orthorhombic Cd3Te2Se [Imm2] by r2SCAN+rVV10 => shear modulus 14 GPa, E-modulus 38 GPa
YCuTe2 [P2/m] by r²SCAN => shear modulus 22 GPa, E-modulus 57 GPa
hexagonal HfZnGa intermetallic [P-6m2] by GGA-PBEsol => shear modulus 85 GPa, E-modulus 210 GPa
rhombohedral Ca3Ge9B36C [R3m] by r²SCAN => shear modulus 145 GPa, E-modulus 334 GPa
Sc4GaTe3 [P2/c] by r2SCAN+rVV10 => shear modulus 41 GPa, E-modulus 101 GPa
tetragonal KAuSn intermetallic [I4/mmm] by r²SCAN => shear modulus 14 GPa, E-modulus 35 GPa
alpha-Ti [P63/mmc] by r²SCAN => shear modulus 54 GPa, E-modulus 139 GPa [experimental value: shear modulus 43.4 GPa (single crystal, Hill average of measured single-crystal constants), Young's modulus 117 GPa (hcp)]
Pr3SbTe2 [Immm] by r2SCAN+rVV10 => shear modulus 30 GPa, E-modulus 78 GPa
monoclinic KBaCd2V3O11 [P21/c] by r2SCAN+U => shear modulus 21 GPa, E-modulus 55 GPa
triclinic silver vanadium oxide AgV2O6 [P-1] by r²SCAN => shear modulus 46 GPa, E-modulus 119 GPa
MgZr2Ag [P4mm] by r²SCAN => shear modulus 37 GPa, E-modulus 97 GPa
triclinic copper niobium oxide Cu11Nb6O26 [P-1] by r2SCAN+U => shear modulus 41 GPa, E-modulus 106 GPa